Computed values

In the lab, TiIrGe (Pnma) shows a Debye temperature of 399 K (polycrystal, calorimetric, T^3 term of low-temperature specific heat). According to PET-MAD-S 1.6 (machine-learned potential), TiIrGe (No. 187) has an elastic stiffness c44 of 41.20 GPa, a polycrystalline Poisson's ratio ν (Hill average) of 0.349, a polycrystalline longitudinal sound velocity of 4.497 km/s, a transverse wave speed cT in a polycrystalline solid of 2.165 km/s and a Debye temperature ΘD from the average sound velocity of 292.7 K.
According to PET-OMat-S+D3(BJ) (machine-learned potential), Hf₂TiS₃Se₃ (No. 146) has an elastic stiffness c44 of 16.05 GPa, a highest Gamma-point phonon wavenumber of the calculated cell of 322.0 cm⁻¹ and a polycrystalline Poisson's ratio ν (Hill average) of 0.222.
At the MACE-MPA-0 (machine-learned potential) level, Ti4Mo4C3N5 (P3m1) shows an elastic stiffness c44 of 107.7 GPa and a polycrystalline Poisson's ratio ν (Hill average) of 0.323.
At the PET-OMAD-S (machine-learned potential) level, Pd₂AuZn₆ (No. 189) shows an elastic stiffness c44 of 19.79 GPa, a polycrystalline Poisson's ratio ν (Hill average) of 0.400, a polycrystalline longitudinal sound velocity of 3.863 km/s, a transverse wave speed cT in a polycrystalline solid of 1.578 km/s and a Debye temperature ΘD from the average sound velocity of 218.4 K.
At the PET-MAD-S 1.6 (machine-learned potential) level, RaSr2S3 (P-3m1) shows an elastic stiffness c44 of 38.22 GPa, a polycrystalline Poisson's ratio ν (Hill average) of 0.258, a polycrystalline longitudinal sound velocity of 4.465 km/s, a transverse wave speed cT in a polycrystalline solid of 2.549 km/s and a Debye temperature ΘD from the average sound velocity of 270.9 K.
According to MACE-MPA-0 (machine-learned potential), Au₆Cu₇ (No. 166) has an elastic stiffness c44 of 17.41 GPa, a polycrystalline Poisson's ratio ν (Hill average) of 0.401, a polycrystalline longitudinal sound velocity of 3.348 km/s, a transverse wave speed cT in a polycrystalline solid of 1.362 km/s and a Debye temperature ΘD from the average sound velocity of 187.0 K.
According to MACE-MPA-0 (machine-learned potential), V₂CoNi₂Si₄ (No. 107) has an elastic stiffness c44 of 43.98 GPa, a polycrystalline Poisson's ratio ν (Hill average) of 0.374, a polycrystalline longitudinal sound velocity of 6.101 km/s, a transverse wave speed cT in a polycrystalline solid of 2.739 km/s and a Debye temperature ΘD from the average sound velocity of 384.7 K.
At the MACE-MPA-0 (machine-learned potential) level, FeCo5Pd2 (P3m1) shows an elastic stiffness c44 of 47.54 GPa, a polycrystalline Poisson's ratio ν (Hill average) of 0.333, a polycrystalline longitudinal sound velocity of 5.219 km/s, a transverse wave speed cT in a polycrystalline solid of 2.610 km/s and a Debye temperature ΘD from the average sound velocity of 376.8 K.